DFT results

formula  symmetry  system  method  remark  result  measured
alpha-cristobalite GeO2  P41212  +1% uniaxial strain along [100]  HSE06 hybrid DFT  -  cell parameter along the c axis 7.202 angstrom; mass density 3.679 g/cc; mean nearest-neighbour distance 1.736 angstrom; shortest Ge–neighbor distance in the first coordination shell 1.735 angstrom; distance from Ge to its farthest first-shell neighbor 1.738 angstrom; mean lateral strain ε_lat -0.095 %  unstrained GeO2 (phase not stated): density 4.28 g/cm³; unstrained GeO2 (α-cristobalite type, P41212): a = 4.99, c = 7.06 Å
tetragonal Y2AsBi  P4/mmm  -  MS-B86bl  -  enthalpy of formation -1.2 eV/atom  -
MgSiO3 post-perovskite  Cmcm  +2.4% uniaxial strain along [100], other dimensions held  r²SCAN+D3(BJ)  -  energy difference ΔE with respect to the unstrained lattice 8.426 meV atom⁻¹; uniaxial stress (tension positive) 14.27 GPa  -
TiMo4In  F-43m  -  HSE06 hybrid DFT  -  density of states within about 0.2 eV of the Fermi energy 0.636 states/eV per atom  -
hexagonal delafossite CuScO2  -  -  AM05  -  atomic volume 13 A^3/atom  volume 12.74 Å³/atom (290 K, diffraction)
orthorhombic AgCuMgI4  Aem2  -  r2SCAN meta-GGA  -  atomic volume 35 A^3/atom  -
SrAg2Si2  I4/mmm  -2% biaxial strain in the (001) plane  r2SCAN meta-GGA  -  εzz (z normal to the (001) plane) 1.615 %  -
monoclinic Al6CuRu2  C2/m  -1.2% [100] uniaxial strain  r2SCAN meta-GGA  -  unit-cell edge length a 8.839 angstrom; b-axis length 3.145 angstrom; cell parameter along the c axis 9.481 angstrom; mass density 5.752 g/cc; mean nearest-neighbour distance 2.577 angstrom; shortest Al–neighbor distance in the first coordination shell 2.552 angstrom  -
rhombohedral Cr3Ta4C7  R3  moments aligned in the same direction  AM05  -  density of states within about 0.4 eV of the Fermi energy 0.537 states/eV per atom; spin polarisation of the electronic states near the Fermi level 23.52 %; highest spin moment of any atom 1.314 Bohr magnetons  -
HfSnS4  C2/m  -1.5% biaxial strain in the (100) plane  HSE06+D3  -  calculated E_gap 1.1 eV  -
C2Cl3N  P21/c  at 1.5 GPa  B3LYP  -  calculated minimum direct energy gap 6.158 eV  -
orthorhombic NiCo2Rh  Pmm2  +0.75% equibiaxial strain in (001)  MACE-MPA-0 (machine-learned potential)  -  atomic volume 12 A^3/atom  -
tetragonal Mg4BeSe5  I-4  -  HSE06 hybrid DFT  -  calculated E_gap 3.8 eV  -
orthorhombic Be3MgSeTe3  Amm2  -  HSE06 hybrid DFT  -  calculated minimum direct energy gap 2.247 eV  -
cubic Au3Si  Pm-3m  -  GGA-PBEsol  -  enthalpy of formation 0.1 eV/atom  -
hexagonal AuMn3Nb2  P63/mmc  -  r2SCAN meta-GGA  -  density of states within about 0.4 eV of the Fermi energy 0.875 states/eV per atom  -
rhombohedral InYCO  R-3m  -  SevenNet-0 (machine-learned potential)  -  atomic volume 16 A^3/atom  -
thoreaulite (SnTa2O6)  -  +1% [010] uniaxial strain  r²SCAN+D3(BJ)-ATM  -  energy difference ΔE with respect to the unstrained lattice 0.626 meV atom⁻¹; uniaxial stress (tension positive) 1.590 GPa  -
orthorhombic Zn6SSe2Te3  Aem2  -  GGA-PBEsol  -  atomic volume 24 A^3/atom  -
tetragonal ZnNi9Si2  P4/mmm  -  GGA-PBEsol  -  enthalpy of formation -0.4 eV/atom  -
cubic VAg3O4  P-43m  -  HSE06 hybrid DFT  -  calculated E_gap 1.7 eV  -
monoclinic Ti3Si5Ge  C2  -1.5% [100] uniaxial strain  r2SCAN meta-GGA  -  distance from Si to its farthest first-shell neighbor 2.811 angstrom; mean lateral strain ε_lat 0.186 %  -
dhcp Co  -  NSP calculation  RPA@PBEsol  doubtful: it includes the strain energy of another functional's geometry  total energy with respect to the ferromagnetically initialised solution 276.2 meV per Co atom  -
rhombohedral CaP2GeO6  R-3  -  r2SCAN meta-GGA  doubtful: the cell's symmetry or starting geometry may have kept it from a lower structure  enthalpy of formation -1.9 eV/atom  -